Calculated properties

VPtSSe₃ [P3m1], -4.5% biaxial strain in the (0001) plane; PBE+D3(BJ); volume 19 Å³/atom
Nb₂O₅ (niobium oxide) [Pmm2]; PET-OMat-S (machine-learned potential); volume 13 Å³/atom; vs experiment: Nb2O5 (C2/c): volume = 11.91 Å³/atom (diffraction)
Ga₂AlP₃ (gallium aluminum phosphide) [P3m1]; r2SCAN meta-GGA; hole mass (harmonic mean over directions) 0.282 m_e
ordered Ge₀.₁₂₅Si₀.₈₇₅ [P4̄3m], -1% uniaxial strain along [111]; HSE06@PBE; computed band gap 0.9 eV
HfRuTiN₃ (hafnium ruthenium titanium nitride) [Imm2]; SevenNet-0 (machine-learned potential); lowest optical phonon at the zone centre (negative if imaginary) 72.57 cm⁻¹
ordered In₀.₄Ga₀.₄Al₀.₂P [R3m]; PBE+D3; hole mass (harmonic mean over directions) 0.199 m_e
corundum V2O3 [R-3c], -2% biaxial strain in the (10-10) plane; MACE-MPA-0 (machine-learned potential); energy relative to the unstrained cell 6.308 meV/atom; mean in-plane stress, positive in tension -4.783 GPa
ordered GaP₀.₅As₀.₅ [P3m1], at 3 GPa; GGA-PBEsol; computed band gap 0.9 eV; vs experiment: GaP0.5As0.5 (alloy, F-43m) at ambient pressure: band gap = 2.05 eV
CdCuPF [P-6m2]; DFT-LDA; energy of formation -0.7 eV/atom
rock-salt CdTe; PET-MAD-S 1.6 (machine-learned potential); bulk modulus 50 GPa; vs experiment: bulk modulus = 68.7 GPa (6-coordinate, high-pressure phase)
C54 TiSi2 [Fddd], at 12 GPa; WC; density of states within about 0.2 eV of the Fermi level 0.346 states/eV per atom
LaMn₂Pt₂As₆ (lanthanum manganese platinum arsenide) [C2/c]; GGA-PBE; net moment 0.0 μB/atom